At the DFT-LDA level, W4ZnGeC2 (space group P-6m2, hexagonal) shows an atomic volume of 12.7 Å³ per atom. According to r2SCAN meta-GGA, Si2Ge3 (space group R-3m, rhombohedral) has a lowest Γ-point phonon frequency excluding acoustic modes (imaginary reported as negative) of 55.65 cm-1, a direction-averaged lattice contribution to the thermal conductivity at 300 K of 42.57 W/m·K, a lattice thermal conductivity κ⊥ (normal to c) at 300 K of 50.61 W/m·K, a lattice contribution to the c-axis thermal conductivity at 300 K of 26.49 W/m·K and a mean phonon thermal conductivity κph at 300 K, excluding phonon-isotope scattering of 47.85 W/m·K. According to r2SCAN meta-GGA, Cd2Mg4S3Se3 (space group P3m1) has a harmonic mean of the directional hole effective masses of 0.497 mₑ. At the HSE06 hybrid DFT level, SrPdMg (space group P-6m2, hexagonal) (lattice fixed to that of SrPdIn) shows a calculated electronic band gap of 0.00 eV. According to PET-OMAD-S (machine-learned potential), GaAl3P2NAs (space group Pm) has an atomic volume of 18.0 Å³ per atom. At the HSE03 level, InGaCdO4 (space group Imma, orthorhombic) shows a calculated electronic band gap of 2.49 eV. At the HISS+SOC level, Pt2B (space group P63/mmc, hexagonal) (+1.5% isotropic strain within the (0001) plane) shows an atomic volume of 12.7 Å³ per atom. At the HSE06 hybrid DFT level, Sr4GeSeI2 (space group P2/m, monoclinic) (remark: doubtful) shows an average electron effective mass of 0.35 mₑ. At the r2SCAN meta-GGA level, Cu2ZnZrSe4 (space group I-42m, tetragonal) (applied [001]–[100] shear of +3%) (remark: doubtful) shows an average electronic part of the relative permittivity of 8.973 and a zero-frequency electronic refractive index (directional average) of 2.995. According to G0W0+BSE, Be3HgS2Se2 (space group Fmm2, orthorhombic) has an index of refraction at 589 nm (excitons included) of 2.649. According to r2SCAN meta-GGA, Mg6TeS4Se (space group Cm, monoclinic) has an ε(0) of 6.9. At the rVV10 level, Lu2C3N6 (space group C2/m) shows an atomic volume of 12.3 Å³ per atom. Experimentally, Lu2C3N6 (R32) has a volume of 15.16 Å³/atom (293 K, diffraction).